formula	symmetry	system	method	remark	result	lab value
PdTe2	Pnma	-	DFT-PBEsol	-	formation energy -0.3 eV per atom	PdTe2 (P-3m1): formation enthalpy = -75.75 kJ/mol (298.15 K, solution calorimetry)
MgGa2As2S4	R-3m	-	r2SCAN+rVV10	-	modulus of rigidity (G) 22 GPa; modulus of elasticity 55 GPa	-
NiRhTeO6	P42nm	-	Boltzmann equation in r2SCAN+U	-	κC/(κP + κC) at T = 300 K (r2SCAN+U phonon BTE) 1.09 %; average phonon linewidth-to-frequency ratio at 300 K from the Boltzmann transport equation with r2SCAN+U 0.77 %	-
Mg24Bi8N7	Pm-3m	-	Meep, on r2SCAN	-	wire-grid polarizer extinction ratio at 365 nm 44.9 dB; wire-grid transmission for the passed polarisation at 365 nm 61 %	-
MnVO4	C2/m	-	r2SCAN+U	-	modulus of rigidity (G) 50 GPa; modulus of elasticity 130 GPa	-
LiY2S3	C2/m	(131) surface	DFT-r2SCAN	-	surface energy 0.6 J/m2	-
InGa3S4	P3m1	-	r2SCAN+rVV10	-	modulus of rigidity (G) 21 GPa; modulus of elasticity 53 GPa	-
Be2Zn7As6	P21	-	DFT-HSE06	-	calculated band gap Eg 0.7 eV	-
Sc3As2Se	Immm	-	DFT-r2SCAN	-	average volume per atom 20 Å^3/atom	-
Ta3W4GeSi13	C2	-	r2SCAN+rVV10, with independent particles	-	film extinction coefficient at 365 nm 2.64; film n at 365 nm 4.36	-
WO3	P6	-	DFT-r2SCAN	-	average volume per atom 14 Å^3/atom	WO3 (P21/c): volume = 13.24 Å³/atom (diffraction)
NaLi5Zn3Se3S3	P31m	-	r2SCAN, of the electrons alone, at long wavelengths	-	optical anisotropy Δn 0.113; n 2.217	-
KLaCd2Te2S2	P-3m1	-	r2SCAN+rVV10	-	mass density 4.68 g/cm^3; formation energy with respect to competing phases 37 meV atom⁻¹; cohesive energy (E_coh) 3.70 eV per atom	-
TiNb3O	P4/nmm	-	DFT-PBEsol	-	average volume per atom 14 Å^3/atom	-
LaVN2	I-42d	-	DFT-r2SCAN	the magnetic order is undecided	net magnetic moment μ 0.3 μ_B/atom	-
Sc2WN4	Fd-3m	-	DFT-r2SCAN	-	formation energy -1.4 eV per atom	-
SrFe2O4	Pnma	-	HSE06, on the structure from r2SCAN+U, of the electrons alone, at long wavelengths	-	n 2.256; optical anisotropy Δn 0.083	-
Ag3CdIn4	I4/mmm	-	r2SCAN+rVV10	-	net magnetic moment μ 0.0 μ_B/atom	-
SrPb(BO3)2	R-3	-	DFT-r2SCAN	-	average volume per atom 13 Å^3/atom	-
NaAgSnS3	Cc	-	DFT-r2SCAN	-	modulus of rigidity (G) 9 GPa; modulus of elasticity 25 GPa	-
Sr3HgHf2TiSnO12	P1	temperature: 300	Boltzmann equation in PET-MAD, on a structure that the potential relaxed and DFT didn't	-	average phonon thermal conductivity at 300 K from Boltzmann transport with an ML potential 1.77 W/m-K; lattice thermal conductivity along the most conductive direction at 300 K from the Boltzmann transport equation with a machine-learned potential 1.91 W/m-K; lowest directional lattice thermal conductivity at 300 K from the Boltzmann transport equation with a machine-learning interatomic potential 1.56 W/m-K; κL anisotropy (max/min) at 300 K from the phonon BTE with an ML potential 1.22; average isotopically pure lattice thermal conductivity at 300 K (BTE, machine-learning potential) 1.78 W/m-K; phonon ⟨Γ/ω⟩ at 300 K (MLIP, BTE) 4.15 %	-
CdIn4P4Se	R3m	(11-20) surface	r2SCAN+rVV10	-	valence band maximum below the vacuum level 5.5 eV	-
Hf4WMoTe4	Cmmm	-	r2SCAN, intrinsic part, bands filled at 300 K	-	σSH (r2SCAN) -278 ħ/e S/cm; collinear spin Hall conductivity from r2SCAN with spins parallel to the spin current 211 ħ/e S/cm	-
Cs3NiO3	C2/m	-	r2SCAN+U	-	largest atom-resolved magnetic moment 1.84 μ_B; saturation magnetization 0.00 T; magnetic energy difference ΔE = E_other − EFM (lowest-energy other order) -1 meV per magnetic atom	-
Na2ZnPbSn4	P1	temperature: 600, bands: hse06, carriers: holes, doping: 19	perturbation theory (r2SCAN)	-	electronic contribution to the dielectric constant as entered in AMSET 26.1	-
Ti7Cd3C4	R-3m	-	DFT-r2SCAN	-	B0 134 GPa	-
Ti10Ta5C12	R3	-	DFT-r2SCAN	-	average volume per atom 11 Å^3/atom	-
CuZnO2	P42/mmc	-	r2SCAN+U	-	mass density 5.89 g/cm^3; formation energy with respect to competing phases 45 meV atom⁻¹	-
Fe2CoNi	Fm-3m	-	DFT-r2SCAN	-	net magnetic moment μ 2.2 μ_B/atom	-
KYHf3CN4	R3m	-	DFT-r2SCAN	-	B0 157 GPa	-
Sc6Ti2O13	Amm2	-	DFT-r2SCAN	-	net magnetic moment μ 0.0 μ_B/atom	-
ZnPt4S5	I-4m2	(001) surface plane	DFT-r2SCAN	-	valence band maximum below the vacuum level 5.4 eV	-